Simulation summary

Formula, Symmetry, experiment, Method, Remark, Result
BeHg₃Te₄, "I4̄2m, no. 121", -, HSE06 hybrid DFT, -, "theoretical smallest direct band-gap energy E_g,dir 0.79 eV; bandgap calculated with spin–orbit coupling (SOC) 0.49 eV"
Mg₂BaP₂, "P3̄m1, no. 164", -, HSE06 hybrid DFT, -, "theoretical smallest direct band-gap energy E_g,dir 2.50 eV; bandgap calculated with spin–orbit coupling (SOC) 1.76 eV"
cubic dimagnesium germanide, -, "smallest direct gap 1.64 eV (antifluorite, E0 transition at k = 0, tentative assignment, electroreflectance)", HSE06 hybrid DFT, -, "theoretical smallest direct band-gap energy E_g,dir 1.80 eV"
Pb₃SiO₈, "P3₂21, no. 154", -, HSE06 hybrid DFT, -, "theoretical smallest direct band-gap energy E_g,dir 0.19 eV"
InCaI₃, "Cmcm, no. 63", -, HSE06 hybrid DFT, -, "theoretical smallest direct band-gap energy E_g,dir 3.68 eV"
ordered CdTe₀.₂₅Se₀.₇₅, "Pmm2, no. 25", -, HSE06 hybrid DFT, -, "theoretical smallest direct band-gap energy E_g,dir 1.25 eV; bandgap calculated with spin–orbit coupling (SOC) 1.11 eV"
Tl3HgBr5, I4/mcm, -, HSEsol, -, "theoretical smallest direct band-gap energy E_g,dir 2.66 eV; bandgap calculated with spin–orbit coupling (SOC) 2.49 eV; mass density 7.07 g/cc; ΔE vs. competing phases 17 meV atom⁻¹"
Bi3TaO7, C2221, Bi3TaO7 (phase not stated): density 9.327 g/cm³ (from XRD lattice parameters), HSE06 hybrid DFT, -, "theoretical smallest direct band-gap energy E_g,dir 3.54 eV; bandgap calculated with spin–orbit coupling (SOC) 3.03 eV; mass density 9.36 g/cc; ΔE vs. competing phases 25 meV atom⁻¹"
wurtzite cadmium monosulfide, -, "band gap 2.5 eV, band gap 2.4 eV (bulk)", HSE06 hybrid DFT, -, "theoretical smallest direct band-gap energy E_g,dir 2.23 eV; bandgap calculated with spin–orbit coupling (SOC) 2.21 eV"
CaZrV2O8, I-4, -, HSE06 hybrid DFT, -, "theoretical smallest direct band-gap energy E_g,dir 3.89 eV"
olivine-type SmNaGeO₄, -, -, HSE06 hybrid DFT, 4f levels left out, "theoretical smallest direct band-gap energy E_g,dir 5.54 eV"
Bi₂BaO₄, "C2/m, no. 12", -, HSE06 hybrid DFT, -, "theoretical smallest direct band-gap energy E_g,dir 3.91 eV; bandgap calculated with spin–orbit coupling (SOC) 3.78 eV"